First-principles data

| compound | space group | case | measured | functional | remark | calculated Eg [eV] |
|---|---|---|---|---|---|---|
| tetragonal GeSi5 | I-4m2 | (110) biaxial strain, ε = -0.5% | - | GW (G₀W₀@PBE) | - | 0.97 |
| orthorhombic ordered W0.25Mo0.75S2 | Pmm2 | biaxially strained by +2% in the (010) plane, cell otherwise fixed | - | HSE06@PBE | - | 1.20 |
| K2PtCl6-type Cl6Rb2Ti | - | same cell size and shape as K2TiCl6 | - | hybrid DFT (HSE06) | - | 3.48 |
| cubic NbNi3 | Pm-3m | P = 7.5 GPa | - | DFT (r2SCAN) | - | 0.00 |
| cubic perovskite KNiF3 | Pm-3m | - | band gap 6.2 eV (cubic perovskite, approximate value) | DFT (r2SCAN) | - | 3.16 |
| cubic FeS2 | - | - | - | GW (G₀W₀@PBE) | doubtful: the step to a band edge, which was taken from another method's bands, may not hold here | 0.00 |
| trigonal ordered CoPdSi0.5Ge0.5 | P3m1 | -2.25% uniaxial deformation along [0001], cell otherwise fixed | - | DFT (LDA) | - | 0.00 |
| hexagonal NSc | P63/mmc | - | NSc (Fm-3m): band gap 0.9 eV | hybrid DFT (HSE06) | - | 1.41 |
| Cd2STe | Pmmn | - | - | DFT-PBEsol | - | 0.00 |
| BiPS4 | Cmcm | - | - | PBE0@PBE | - | 2.76 |
| Sr3ZrOsO7 | I4mm | - | - | hybrid DFT (HSE06) | - | 0.00 |
| tetragonal perovskite O3PbTi | - | (001) biaxial strain, ε = +1% | - | DFT-PBE | - | 1.56 |
| cubic perovskite O3PbSn | - | optimized from Pm-3m input geometry | O3PbSn (Fd-3m): band gap 2.8 eV (powder, UV-vis diffuse reflectance) | DFT-PBE | - | 0.51 |
| cubic O3SrTi | Pm-3m | (001) biaxial strain, ε = -1.6% | unstrained O3SrTi (Pm-3m): band gap 3.2 eV (298 K) | hybrid DFT (HSE06) | - | 3.25 |
| trigonal ordered Sc0.5Ga0.5N | P3m1 | - | - | HSEsol | - | 3.26 |
| monoclinic HfO6PbSrTi | Pm | P = 6 GPa | - | hybrid DFT (HSE06) | - | 3.72 |
| rhombohedral AlIn5N6 | R3 | - | - | PBE+D3 | - | 0.22 |
| monoclinic O4SiZr | C2 | - | O4SiZr (I41/amd): band gap 7.1 eV (estimate from synchrotron-excited luminescence spectra) | PBEsol0 | - | 7.17 |
| luzonite-type In0.75Ga0.25As | P-43m | - | In0.75Ga0.25As (alloy, F-43m): band gap 0.57 eV (13 K, photoluminescence) | DFT-PBE | - | 0.00 |
| trigonal ordered ZnS0.5Se0.5 | P3m1 | +1.5% [11-20] uniaxial strain | - | HSE06@PBE | - | 2.33 |
| rhombohedral ordered LiTa0.5Nb0.5O3 | R-3 | - | - | HSE06@PBE | - | 4.73 |
| In2AlN3 | I-4m2 | - | - | PBEsol+D3 | - | 0.36 |
| K2SeBr6 | Fm-3m | - | - | HSE06@PBE | - | 2.43 |
| InGa2P2As | I-4m2 | - | - | HSE06@PBE | - | 1.56 |
| monoclinic NbPtSe4 | C2/m | - | - | vdW-DF2 | - | 0.00 |
| tetragonal Ge2N4Si | I-42d | (001) biaxial strain, ε = -2.4% | - | HSE06@PBE | - | 4.26 |
| ZnHgAsBr | P3m1 | - | - | DFT (LDA) | - | 0.00 |
| trigonal ordered AlP0.5Sb0.5 | P3m1 | - | - | GW (G₀W₀@PBE) | - | 1.06 |
| tetragonal ordered Hf0.5Zr0.5N | P4/mmm | same cell size and shape as HfTiN2 | - | DFT-PBE | - | 0.00 |
| rock-salt AgCl | - | -1.6% [001] uniaxial strain | unstrained AgCl (rock-salt, Fm-3m): band gap 3.2 eV (300 K, indirect) | B3PW91 | - | 2.18 |
| trigonal C3Mo2N3Nb4 | P3m1 | - | - | DFT-PBEsol | - | 0.00 |
| Sn2Ge3Si3 | Cm | +2% uniaxial strain along [100] | - | DFT-PBEsol | doubtful: the gap is so narrow that the bands may be crossed or inverted | 0.04 |